DFT results

According to DFT-r2SCAN, a (110)-oriented Ti$_{2}$HfCN$_{2}$ surface (I4/mmm, #139) (d$_{slab}$ = 4.4 Å) has a calculated band gap E$_{g}$ of 0.00 eV.
At the HSE06@PBE level, a (11-20) slab of BaAg$_{2}$S$_{2}$ (barium silver sulfide) (P-3m1, #164) (d$_{slab}$ = 8.8 Å) shows a calculated band gap E$_{g}$ of 2.08 eV.
At the DFT-PBEsol level, a (11-20) slab of Ca$_{2}$N (calcium nitride) (R-3m, #166) (d$_{slab}$ = 10.7 Å) shows a calculated band gap E$_{g}$ of 0.00 eV.
At the r2SCAN+rVV10 level, a (110) slab of CoRu intermetallic (P4/mmm, #123) (d$_{slab}$ = 7.2 Å) shows a calculated band gap E$_{g}$ of 0.00 eV.
At the rSCAN level, a sheet of NbS2 (P-3m1) (2 layers) shows a calculated band gap E$_{g}$ of 0.00 eV. Experimentally, bulk NbS2 (2H, P63/mmc) has a band gap of 0 eV (a metal, no gap).
According to DFT-PBEsol, SrMg$_{3}$Se$_{4}$ (strontium magnesium selenide) (Pm-3m, #221) has a calculated band gap E$_{g}$ of 1.22 eV.
According to DFT-r2SCAN, a (001)-oriented MoSi2-type AlAu$_{2}$ surface (d$_{slab}$ = 17.5 Å) has a calculated band gap E$_{g}$ of 0.00 eV. In experiments on bulk AlAu2 (phase not stated), the band gap is 0 eV (metallic, no gap).
According to PW91, the (001) surface of ZrPtSi (Pnma) (11.3 Å film) has a calculated band gap E$_{g}$ of 0.00 eV.
According to AM05, ScAlO$_{3}$ (scandium aluminum oxide) (C2/m, #12) has a calculated band gap E$_{g}$ of 4.16 eV.
At the HSE06@PBE level, a (11-20)-oriented hexagonal diamond Si surface (P6$_{3}$/mmc, #194) (9.6 Å thick hydrogen-passivated film) shows a calculated band gap E$_{g}$ of 1.95 eV. When bulk Si (4-layer polytype, P63/mmc) is measured, the band gap is 1.2 eV (optical transmission).
According to HSE06@PBE, a (11-20)-oriented hexagonal CdTe surface (d$_{slab}$ = 7.0 Å) has a calculated band gap E$_{g}$ of 2.41 eV. Experiment gives CdTe (P63mc) a band gap of 1.47 eV (film, UV-Vis absorption).
According to DFT-PBEsol, Ta$_{2}$VC$_{3}$ (tantalum vanadium carbide) (C2/c, #15) has a calculated band gap E$_{g}$ of 0.00 eV.
According to GLLB-SC, zincblende HfC has a calculated band gap E$_{g}$ of 1.21 eV.
At the DFT-HSE06 level, CaMg$_{2}$Bi$_{2}$ intermetallic (P-3m1, #164) shows a calculated band gap E$_{g}$ of 0.94 eV.
At the HSE03 level, a film with its surfaces parallel to the (110) planes of CuZnO$_{2}$ (copper zinc oxide) (~8 Å slab cut parallel to {110} of the tetragonal parent structure, with Mg occupying the outermost Cu sites) shows a calculated band gap E$_{g}$ of 2.78 eV.
At the PBE+D3(BJ) level, monoclinic MoTe$_{2}$ shows a calculated band gap E$_{g}$ of 0.00 eV. In the lab, MoTe2 (P21/m) shows a band gap of 0.01 eV (film, 1 layer, Arrhenius fit of resistance near charge neutrality).
At the r2SCAN+SOC level, TaNbW$_{2}$S$_{4}$Se$_{4}$ (P-6m2, #187) shows a calculated band gap E$_{g}$ of 0.00 eV.
According to DFT-r2SCAN, a film with its surfaces parallel to the (10-10) planes of MgCd$_{2}$Zn$_{3}$O$_{6}$ (magnesium cadmium zinc oxide) (~10 Å thick ({11-20} of the parent hexagonal lattice), outermost Cd replaced by Hg) has a calculated band gap E$_{g}$ of 1.58 eV.
According to HSE06@PBE, GaAl2P3 (Imm2) has a calculated band gap E$_{g}$ of 2.33 eV.
According to DFT-PBE, a film with its surfaces parallel to the (311) planes of Rh (ca. 11 Å thick, outermost rhodium exchanged for ruthenium) has a calculated band gap E$_{g}$ of 0.00 eV.
At the DFT-PBE level, the (010) surface of Hf4CN3 (C2/m) (8.1 Å film) shows a calculated band gap E$_{g}$ of 0.00 eV.
At the HSE06@PBE level, a (100)-oriented rutile SnO$_{2}$ surface (d$_{slab}$ = 9.5 Å) shows a calculated band gap E$_{g}$ of 3.08 eV. As measured, bulk SnO2 (rutile, P42/mnm) has a band gap of 3.7 eV.
According to DFT (LDA), ordered Zr$_{0.5}$Ti$_{0.5}$Ge (R-3m, #166) has a calculated band gap E$_{g}$ of 0.00 eV.
According to DFT-PBE, a (110) slab of CuZnSn intermetallic (Fmmm, #69) (d$_{slab}$ = 6.8 Å) has a calculated band gap E$_{g}$ of 0.00 eV.